Simulation summary

* Ag2 Al1 Au1 in P4/mmm: EAM (force field) (remark: doubtful: it relaxed to a cell whose proportions differ from the given one's by over 8%) elastic stiffness coefficient c$_{44}$ 40.14 GPa, Hill-averaged Poisson ratio 0.379, polycrystalline longitudinal elastic wave velocity v$_l$ 3.820 km/s, polycrystalline shear wave velocity 1.684 km/s, Debye temperature Θ$_D$ from the average sound velocity 221.0 K
* Pd3Ag2Sb in Cmmm: DFT-HSE06 theoretical E$_g$ 0.00 eV
* Ga1 Si1 Ti6 in P$\bar{6}$m2: PET-OMAD-S (machine-learned potential) elastic stiffness coefficient c$_{44}$ 71.86 GPa, Hill-averaged Poisson ratio 0.310, polycrystalline longitudinal elastic wave velocity v$_l$ 5.976 km/s, polycrystalline shear wave velocity 3.134 km/s, Debye temperature Θ$_D$ from the average sound velocity 419.4 K
* TaNi6Ga in P4/mmm: DFT-r2SCAN formation energy from the elements -0.35 eV atom⁻¹
* Br3 Rb1 Ta1 in P6$_3$/mmc: DFT-r2SCAN average volume per atom 30.1 A^3/atom
* Be1 Cd1 Pb2 Se4 in P3m1: WC electron band mass 0.72 m_0
* Mg1 O3 Ti1 in R32, 75% unlike-species pairs, R32 ordering: DFT-HSE06 calculated density 3.938 g/cm3, average distance from each atom to its closest neighbor 1.966 angstrom; vs measured: Mg1 O3 Ti1 (R-3): density 3.91 g/cm³ (298 K)
* β-BeO, -3% [100] uniaxial strain, lateral dimensions fixed: DFT-HSE06 theoretical smallest valence-to-conduction band gap at the same k-point 9.446 eV, hole effective mass (harmonic mean over directions) 2.244 m_0, strain energy 7.482 meV atom⁻¹, σ (uniaxial, tension positive) -10.82 GPa; vs measured: unstrained BeO (wurtzite, P63mc): band gap 10.6 eV
* Sb2 Ta1 Ti5 in P$\bar{4}$m2: MS2 (remark: doubtful: it includes the strain energy of another functional's geometry) formation energy from the elements -0.39 eV atom⁻¹
* Au4 V1 in C2/m, shear strain of +3.6% between the [010] and [100] directions: DFT-r2SCAN near-Fermi-level density of states (DOS, window half-width ≈ 0.4 eV) 0.452 states/eV per atom, strain energy 4.365 meV atom⁻¹, stress in shear 2.291 GPa
* Be1 Cu1 Ga1 Se3 in Cc: DFT-PBEsol (remark: doubtful: it relaxed to a cell whose proportions differ from the given one's by over 8%) hole effective mass (harmonic mean over directions) 0.317 m_0, E − E(Cm order, 71% unlike pairs) -1.128 meV atom⁻¹
* Cu1 Ga1 Te2 in I4/mcm: vdW-DF-cx formation energy from the elements 0.18 eV atom⁻¹; vs measured: Cu1 Ga1 Te2 (I-42d): formation enthalpy -168.2 kJ/mol
* C$_6$H$_2$Br$_2$N$_2$O in P2$_1$2$_1$2$_1$, at p = 4 GPa: r²SCAN+D3(BJ)-ATM hole effective mass (harmonic mean over directions) 5.141 m_0
* Sc5Co4Pb in P4/mmm: DFT-r2SCAN (remark: doubtful) polycrystalline shear modulus in the Voigt-Reuss-Hill approximation 41.94 GPa, Young's modulus (Voigt–Reuss–Hill average) 107.5 GPa, elastic stiffness coefficient c$_{11}$ 172.5 GPa, elastic stiffness coefficient c$_{12}$ 43.93 GPa, elastic stiffness coefficient c$_{13}$ 53.94 GPa, elastic stiffness coefficient c$_{33}$ 105.0 GPa
* In2 Se1 Te1, two-dimensional structure: evGW0@r²SCAN theoretical smallest valence-to-conduction band gap at the same k-point 2.711 eV
* Ge3As2Sb in C2/m, +3% biaxial strain in the (001) plane: HSE06+D3 theoretical E$_g$ 0.76 eV
* Ge2 Ru1 in P4/mmm: MACE-MPA-0 (machine-learned potential) elastic stiffness coefficient c$_{44}$ 23.85 GPa, Hill-averaged Poisson ratio 0.351, polycrystalline longitudinal elastic wave velocity v$_l$ 5.012 km/s, polycrystalline shear wave velocity 2.403 km/s, Debye temperature Θ$_D$ from the average sound velocity 317.9 K
* Al1 Pd2 Sr2 in Fdd2, biaxially strained by +2% in the (001) plane, cell otherwise fixed: DFT-r2SCAN average distance from each atom to its closest neighbor 2.823 angstrom, minimum first-shell distance around Pd 2.581 angstrom, maximum first-shell bond length around palladium 2.595 angstrom
* K2NiF4-type Sr$_2$VO$_4$, -1% biaxial strain parallel to (100): OFR2 magnetic moment 0.13 μB/atom
* Al6 Co5 Cu1 in Cmmm: HISS magnetic moment 0.38 μB/atom
* Mg1 Pd4 Ti1 in Cmmm: SevenNet-0 (machine-learned potential) (remark: doubtful: it relaxed to a cell whose proportions differ from the given one's by over 8%) minimum optical phonon frequency ω$_{min}$ at the Γ point (imaginary modes negative) -32.73 1/cm
* S2 Se2 Te2 W3 in P3m1, 8% unlike-species pairs, P3m1 ordering: r²SCAN+D3(BJ) unit cell dimension a 3.328 angstrom, lattice parameter c 20.33 angstrom, calculated density 8.760 g/cm3, average distance from each atom to its closest neighbor 2.524 angstrom
* Au1 Br3 in R$\bar{3}$m: DFT-PBEsol average volume per atom 29.4 A^3/atom; vs measured: Au1 Br3 (P21/c): volume 30.66 Å³/atom (diffraction)
* Al6 P1 Sb5 in Pmmm, at p = 4.5 GPa: DFT-r2SCAN unit cell dimension a 3.150 angstrom, cell length b 7.040 angstrom, lattice parameter c 10.64 angstrom, calculated density 5.641 g/cm3, average distance from each atom to its closest neighbor 2.822 angstrom, minimum first-shell distance around P 2.578 angstrom
* In5GaP5Sb in Pmm2: DFT-HSE06 (remark: doubtful: it includes the strain energy of another functional's geometry) formation energy from the elements -0.29 eV atom⁻¹
* Fe12GaGe3 in Imm2, spins ferromagnetic: DFT-r2SCAN magnetic moment 1.78 μB/atom
* Cd1 Hg1 Te3 Zn1 in I4mm, at p = 1 GPa: DFT-r2SCAN average volume per atom 26.4 A^3/atom
* Nb1 O16 Ta3 Y4 in C2, constrained to the Sc$_4$Ta$_3$NbO$_{16}$ lattice: DFT-r2SCAN theoretical smallest valence-to-conduction band gap at the same k-point 3.909 eV
* Mo1 S2 Se2 Sn1 in C2/m: DFT-HSE06 near-Fermi-level density of states (DOS, window half-width ≈ 0.2 eV) 0.306 states/eV per atom
* Mg3 N2 in P$\bar{3}$m1, biaxially strained by +3% in the (11$\bar{2}$0) plane, cell otherwise fixed: optB88-vdW electron band mass 0.14 m_0
* tetrataenite (FeNi), under uniaxial strain of +2.4% in the [001] direction: DFT-HSE06 theoretical E$_g$ 0.00 eV
* Co4 S3 Sb4 Se1 in R3: SevenNet-0 (machine-learned potential) polycrystalline shear modulus in the Voigt-Reuss-Hill approximation 37.83 GPa, Young's modulus (Voigt–Reuss–Hill average) 101.3 GPa, elastic stiffness coefficient c$_{11}$ 158.0 GPa, elastic stiffness coefficient c$_{12}$ 80.89 GPa, elastic stiffness coefficient c$_{13}$ 79.59 GPa, elastic stiffness coefficient c$_{33}$ 145.4 GPa